BiSbSeTe2 (space group Imm2) / PBEsol / volume: 29.8 Å^3/atom
CoGe2NiSi2 (space group R-3m) / PBEsol / volume: 13.7 Å^3/atom
MnPd (space group P-6m2) / SevenNet-l3i5 (machine-learned potential) (remark: not the ground state) / volume: 13.3 Å^3/atom [experimental value: MnPd (P4/mmm): volume = 14.84 Å³/atom (diffraction)]
MgI2 (magnesium iodide) (space group R-3m), +1.5% (0001) biaxial strain / PBEsol+D3(BJ) / volume: 32.4 Å^3/atom [experimental value: unstrained MgI2 (P-3m1): volume = 34.18 Å³/atom (150 K, diffraction)]
HfVSe4 (space group Cmmm), +2% uniaxial strain along [100] / PET-OMat-S (machine-learned potential) / volume: 24.0 Å^3/atom
BiCu3P (space group Pmm2) / PBEsol / volume: 17.6 Å^3/atom
CoNiSi4 (space group C2/m), -3.6% uniaxial strain along [100] / PBEsol / volume: 12.4 Å^3/atom
NdZn2Si2 (space group I4/mmm), at 8 GPa / SevenNet-l3i5 (machine-learned potential) / volume: 17.0 Å^3/atom
Ni (nickel) (space group I4/mmm), at p = 8 GPa / LDA / volume: 9.8 Å^3/atom [experimental value: Ni (Fm-3m) at ambient pressure: volume = 10.94 Å³/atom (diffraction)]
Co2B (dicobalt boride) (space group I4/mcm) / PBE / volume: 8.7 Å^3/atom [experimental value: volume = 8.85 Å³/atom (diffraction)]
In3Al4P4As3 (space group R3m) / PBE / volume: 24.3 Å^3/atom
MgRuP2 (space group R3m) / PET-OMat-S (machine-learned potential) / volume: 20.8 Å^3/atom
CoP (cobalt monophosphide) (space group P63/mmc) / r²SCAN / volume: 11.7 Å^3/atom [experimental value: CoP (Pnma): volume = 11.66 Å³/atom (diffraction)]
AgLaO6V2 (space group P4/mmm), at p = 8 GPa / PET-OMat-S (machine-learned potential) / volume: 11.3 Å^3/atom
Al2O6SrTi (space group R32), at p = 1.5 GPa / r²SCAN / volume: 10.0 Å^3/atom
NaBr (sodium bromide) (space group Pm-3m) / PBE / volume: 26.0 Å^3/atom [experimental value: NaBr (Fm-3m): volume = 26.64 Å³/atom (diffraction)]